DFT results

| formula | space group | case | functional | remark | result | experiment |
|---|---|---|---|---|---|---|
| CuW | P4/mmm | - | WC | - | computed bandgap energy 0.0 eV | - |
| PbAlGeH | P3m1 | +3% uniaxial strain along [0001] | GGA-PBEsol | - | mean atomic volume 19 Å³ per atom | - |
| Co3Ge2Se2 | R-3m, no. 166 | ε_[0001] = +2.4%, uniaxial | PET-OMat-S (machine-learned potential) | - | E_strain 2.916 meV/atom; uniaxial normal stress (compression negative) 2.448 GPa | - |
| Cu3CdNiSe4 | P-43m | - | GGA-PBE | doubtful | density of states within about 0.2 eV of the Fermi energy 0.773 states/eV per atom | - |
| PbCdTe2 | R3m | - | r²SCAN | doubtful: it includes the strain energy of another functional's geometry | formation enthalpy -0.4 eV per atom | - |
| YGe2TaO8 | I-4m2, no. 119 | - | GGA-PBE | - | volumetric mass density 6.159 g/cc; average nearest-neighbor distance 1.837 angstrom; a-axis lattice constant 6.833 angstrom; c lattice constant 6.272 angstrom; average distance from the Ge site to its 4 nearest neighbors 1.771 angstrom | - |
| HfN | P63/mmc | +1% biaxial strain in the (0001) plane | r²SCAN | doubtful: it includes the strain energy of another functional's geometry | E_strain 3.653 meV/atom | - |
| hafnium platinum sulfide HfPtS4 | P2/m, no. 10 | ε_[001] = -4.5%, uniaxial | LDA | - | mean atomic volume 19 Å³ per atom | - |
| Sc-Cu compound ScCu2 | I4/mmm, no. 139 | - | LDA | - | mean atomic volume 14 Å³ per atom | - |
| ReO3-type WO3 | - | (001) biaxial strain, ε = -0.5% | rSCAN | - | mean atomic volume 14 Å³ per atom | unstrained WO3 (P21/c): volume 13.24 Å³/atom (diffraction) |
| La2Si3O9 | P6_3/m, no. 176 | - | revTPSS | doubtful: it includes the strain energy of another functional's geometry | formation enthalpy -3.1 eV per atom | - |
| monoclinic AlNbO4 | C2/m | +1.2% uniaxial strain along [100] | GGA-PBEsol | - | E_strain 1.056 meV/atom; uniaxial normal stress (compression negative) 2.605 GPa | - |